monoclinic hafnium sulfide (HfS3) (space group P21/m) by HISS+SOC -> calculated maximum bandgap in the neighbourhood of the Fermi energy 2.430 eV, calculated gap between the highest occupied and lowest unoccupied levels 2.430 eV; vs experiment: optical gap = 2.8 eV (ZrSe3 type, optical absorption)
rhombohedral magnesium zinc gallium oxide (MgZnGa4O8) (space group R3m), neutral Zn antisite on the Mg site, supercell size: 56 atoms by HSE06 -> calculated maximum bandgap in the neighbourhood of the Fermi energy 3.707 eV, calculated gap between the highest occupied and lowest unoccupied levels 3.707 eV; vs experiment: undoped Zn0.5Mg0.5Ga2O4 (alloy, spinel, Fd-3m): band gap = 4.75 eV (single crystal)
Ba2MgMoO6 (space group Fm-3m), S substituting for O, 1 in 24 by PBEsol -> calculated maximum bandgap in the neighbourhood of the Fermi energy 1.585 eV, calculated gap between the highest occupied and lowest unoccupied levels 1.585 eV; vs experiment: undoped Ba2MgMoO6 (Fm-3m): band gap = 2.7 eV (powder, diffuse reflectance)
monoclinic potassium strontium zinc sulfide (K2SrZn2S4) (space group C2/m), O atom occupying a S lattice site (3-fold site), 1-in-24 replacement by HSEsol -> calculated maximum bandgap in the neighbourhood of the Fermi energy 2.967 eV, calculated gap between the highest occupied and lowest unoccupied levels 2.967 eV
hexagonal YGaO3 (space group P63cm), P atom occupying an O lattice site (site 3 of 4), 1-in-18 replacement by evGW0@r2SCAN -> calculated maximum bandgap in the neighbourhood of the Fermi energy 2.190 eV, calculated gap between the highest occupied and lowest unoccupied levels 2.190 eV
monoclinic CdZn5SSe5 (space group Cm) by PBEsol -> calculated maximum bandgap in the neighbourhood of the Fermi energy 1.151 eV, calculated gap between the highest occupied and lowest unoccupied levels 1.151 eV
ScGeTaO6 (space group P42nm), Pb substituting for Sc, 1 in 4 by LDA -> calculated maximum bandgap in the neighbourhood of the Fermi energy 0.871 eV, calculated gap between the highest occupied and lowest unoccupied levels 0.000 eV
rhombohedral ZnSiO3 (space group R3m), N atom occupying an O lattice site (site 1 of 3), 16.7% N doping by PBE0 -> calculated maximum bandgap in the neighbourhood of the Fermi energy 2.378 eV, calculated gap between the highest occupied and lowest unoccupied levels 2.378 eV, total spin magnetic moment of the cell 1 μ_B, maximum local spin moment 0.581 μ_B
KMgBi (space group P4/nmm) by HSE06@PBE -> calculated maximum bandgap in the neighbourhood of the Fermi energy 0.998 eV, calculated gap between the highest occupied and lowest unoccupied levels 0.998 eV; vs experiment: band gap = 0.02 eV (single crystal, 5.2 K, scanning tunnelling spectroscopy)
tetragonal GaAl2P2Sb (space group I-4m2), Sn atom occupying an Al lattice site, 1-in-10 replacement by mTASK -> calculated maximum bandgap in the neighbourhood of the Fermi energy 1.347 eV, calculated gap between the highest occupied and lowest unoccupied levels 0.000 eV
orthorhombic perovskite KNbO3, Br atom occupying an O lattice site (6-fold site), 1-in-18 replacement by r2SCAN -> calculated maximum bandgap in the neighbourhood of the Fermi energy 2.083 eV, calculated gap between the highest occupied and lowest unoccupied levels 0.000 eV
tetragonal barium copper oxide (BaCu2O2) (space group I41/amd), Hg atom occupying a Cu lattice site, 1-in-12 replacement by HSE06 -> calculated maximum bandgap in the neighbourhood of the Fermi energy 1.011 eV, calculated gap between the highest occupied and lowest unoccupied levels 1.011 eV, total spin magnetic moment of the cell 1 μ_B, maximum local spin moment 0.197 μ_B
Ga2Al5As7 (space group Imm2), neutral O interstitial, 28-atom cell by PBEsol -> calculated maximum bandgap in the neighbourhood of the Fermi energy 1.272 eV, calculated gap between the highest occupied and lowest unoccupied levels 1.272 eV
rhombohedral potassium thallium chloride (KTlCl2) (space group R-3m), neutral Tl vacancy, supercell size: 28 atoms by HSE06 -> calculated maximum bandgap in the neighbourhood of the Fermi energy 4.768 eV, calculated gap between the highest occupied and lowest unoccupied levels 0.000 eV
Gd2Zr2O7 (space group Fd-3m) by HSE06 -> calculated maximum bandgap in the neighbourhood of the Fermi energy 4.483 eV, calculated gap between the highest occupied and lowest unoccupied levels 4.483 eV, maximum local spin moment 6.930 μ_B
monoclinic HfSnGe2O8 (space group Pm) by PBEsol -> calculated maximum bandgap in the neighbourhood of the Fermi energy 1.505 eV, calculated gap between the highest occupied and lowest unoccupied levels 1.505 eV
monoclinic SbTeBr (space group C2/m), neutral Te vacancy, supercell size: 36 atoms by HSE06+D3(BJ) -> calculated maximum bandgap in the neighbourhood of the Fermi energy 1.318 eV, calculated gap between the highest occupied and lowest unoccupied levels 1.318 eV
orthorhombic Ge5Si3 (space group Amm2), Ga atom occupying a Ge lattice site (site 3 of 4), 1-in-20 replacement by HSE06 (remark: doubtful: the cell isn't fully relaxed) -> calculated maximum bandgap in the neighbourhood of the Fermi energy 0.474 eV, calculated gap between the highest occupied and lowest unoccupied levels 0.000 eV
tetragonal Be2SeTe (space group I-42d), S atom occupying a Se lattice site, 1-in-16 replacement by HSE06 -> calculated maximum bandgap in the neighbourhood of the Fermi energy 2.913 eV, calculated gap between the highest occupied and lowest unoccupied levels 2.913 eV
monoclinic beryllium cadmium zinc sulfide (BeCdZn2S4) (space group Cm), neutral Be vacancy (site 2 of 2), supercell size: 32 atoms by DD-r2SCANH -> calculated maximum bandgap in the neighbourhood of the Fermi energy 2.142 eV, calculated gap between the highest occupied and lowest unoccupied levels 0.974 eV, total spin magnetic moment of the cell 1.996 μ_B, maximum local spin moment 0.401 μ_B
rhombohedral magnesium gallium aluminum oxide (Mg2GaAl3O8) (space group R3m), N atom occupying an O lattice site (next to 3 Al and 1 Mg), 1-in-32 replacement by HISS (remark: doubtful) -> calculated maximum bandgap in the neighbourhood of the Fermi energy 3.534 eV
monoclinic indium gallium aluminum arsenide (InGaAlAs3) (space group C2), neutral Ga antisite on the As site (next to 2 Al, 1 Ga and 1 In), supercell size: 36 atoms by SCAN0 (remark: doubtful: the moment doesn't fit the electron count, so bands are partly filled on this k-mesh) -> calculated maximum bandgap in the neighbourhood of the Fermi energy 0.624 eV, calculated gap between the highest occupied and lowest unoccupied levels 0.000 eV, total spin magnetic moment of the cell 1 μ_B, maximum local spin moment 0.149 μ_B
CrGaB2O6 (space group R-3) by HSE06 -> calculated maximum bandgap in the neighbourhood of the Fermi energy 5.043 eV, calculated gap between the highest occupied and lowest unoccupied levels 5.043 eV, maximum local spin moment 2.890 μ_B
rhombohedral Bi2Se3, Ir atom occupying a Bi lattice site, 1-in-14 replacement by GW (G₀W₀@r2SCAN) -> calculated maximum bandgap in the neighbourhood of the Fermi energy 0.461 eV, calculated gap between the highest occupied and lowest unoccupied levels 0.461 eV; vs experiment: undoped Bi2Se3 (tetradymite, R-3m): band gap = 0.27 eV (298 K)